Computed values

Crystal; Space group; Case; Theory; Remark; Result; observed
MnAg2Cl4; #82; -; SCAN; -; largest spin moment on one atom 4.374 μB; -
V3Fe2CGe3; #193; -; DFT-PBE; -; largest spin moment on one atom 1.790 μB; -
ilmenite-type nickel(II) titanate; -; -; LDA+U; -; largest spin moment on one atom 1.697 μB; ordered moment = 2.3 μB (for Ni, neutron diffraction)
FeGaI6; Cm; at 0.5 GPa; HSE06+D3; -; largest spin moment on one atom 3.819 μB; -
IrPt4Ag3; P3m1; -; MS-B86bl; doubtful; largest spin moment on one atom 0.153 μB; -
NiMg7O8; #123; -; OFR2; -; largest spin moment on one atom 1.617 μB; -
MnTiAs; #189; -; PBEsol+SOC; doubtful: the run may have ended in a false, metastable or unconverged electronic or spin state; "largest spin moment on one atom 0.575 μB; largest orbital moment on one atom, in size 0.002 μB"; -
beta-manganese pyrovanadate; -; (001) plane strained biaxially by -2.4%; DFT-r2SCAN; -; "largest spin moment on one atom 4.092 μB; energy relative to the unstrained cell 5.757 meV/atom; mean in-plane stress, positive in tension -3.273 GPa"; unstrained Mn2V2O7 (alpha, triclinic, P-1): ordered moment = 5.19 μB (single crystal, for Mn, 4 K, single-crystal neutron diffraction refinement)
USbTe; #139; -; HSE03; -; largest spin moment on one atom 2.643 μB; USbTe (tetragonal P4/nmm): ordered moment = 1.93 μB (single crystal, for U, magnetization)
Bi2MnBaO8; #12; -; vdW-DF-cx; -; largest spin moment on one atom 2.541 μB; -
CmS2; #11; ε_[001] = +0.8%, uniaxial; MS1; -; largest spin moment on one atom 6.750 μB; -
LiNbO3-type MnTiO3; -; at 10 gigapascals; DFT-PBEsol; -; largest spin moment on one atom 3.941 μB; MnTiO3 (R3c) at ambient pressure: ordered moment = 3.9 μB (for Mn, at 2 K, by neutron diffraction)